Simulation summary

A (100) film of CaZn2GaAl (about 10 Å thick ({100} on the underlying tetragonal axes), with Sn for the outermost Al) was studied in r²SCAN, where its work function φ equals 4.0 eV.

I_Te in AgHg2InTe4 (I-42m, #121) (1 in 16) was studied in r2SCAN+D3(BJ) (remark: doubtful: it includes the strain energy of another functional's geometry), where its substitutional energy equals 0.0 eV.

Within GGA-PBEsol, Ti2W2C3 (C2/m) is found to have a bulk modulus K of 268 GPa.

Within PET-OMAD-S (machine-learned potential), MgPd2Zn(110) surface (P4/mmm, #123) (4.2 Å film) is found to have a surface energy γ of 1.3 J/m2.

Neutral H_i in Cu2HgI4 (copper tetraiodomercurate) (P-42m, #111) (28-atom cell) was studied in DD-RSH-CAM, where its theoretical largest energy gap near the Fermi level equals 1.940 eV, its theoretical highest occupied to lowest unoccupied eigenvalue gap equals 1.940 eV, its total spin magnetic moment of the cell equals 1 μB and its largest on-site spin moment equals 0.236 μB. As measured, Cu2HgI4 (I-42m) has a band gap of 1.96 eV (film, optical measurement).

Within vdW-DF3-opt2, a thin film exposing the (100) face of MoB (molybdenum monoboride) (about 8 Å thick, with W for the outermost Mo) is found to have an electronic DOS in a window of about ±0.2 eV centered on the Fermi energy of 0.605 states/eV per atom.

Within MGGAC, CsPbSe3 (P-1) (remark: doubtful) is found to have a directionally averaged hole effective mass (harmonic mean) of 0.875 m_0.

Within r2SCAN+rVV10, neutral N_i in V3N2 (R-3c, #167) (40-atom cell) is found to have an electronic DOS in a window of about ±0.4 eV centered on the Fermi energy of 0.664 states/eV per atom.

Within Stillinger-Weber (force field), Zn4CdS4Se (I-4) is found to have an isotropic shear modulus μ (Hill approximation) of 32.33 GPa, a Hill Young's modulus E_H of 84.90 GPa, an elastic stiffness coefficient c11 of 114.8 GPa, an elastic stiffness coefficient c12 of 52.99 GPa, an elastic stiffness coefficient c13 of 58.81 GPa and an elastic stiffness coefficient c33 of 110.3 GPa.

ZrTi3N2(010) surface (Amm2, #38) (3.5 Å film) was studied in r2SCAN+SOC, where its work function φ equals 3.8 eV.

W3AlO8 (P-1, #2) was studied in r²SCAN, where its lattice parameter a equals 4.910 angstrom, its unit-cell edge length b equals 5.571 angstrom and its unit cell dimension c equals 9.217 angstrom.

Within GGA-PBEsol, Sc5Se4S (I4/m, #87) is found to have an electronic DOS in a window of about ±0.2 eV centered on the Fermi energy of 0.469 states/eV per atom, an isotropic shear modulus μ (Hill approximation) of 46.51 GPa, a Hill Young's modulus E_H of 119.2 GPa, an elastic stiffness coefficient c11 of 180.3 GPa, an elastic stiffness coefficient c12 of 55.71 GPa and an elastic stiffness coefficient c13 of 29.97 GPa.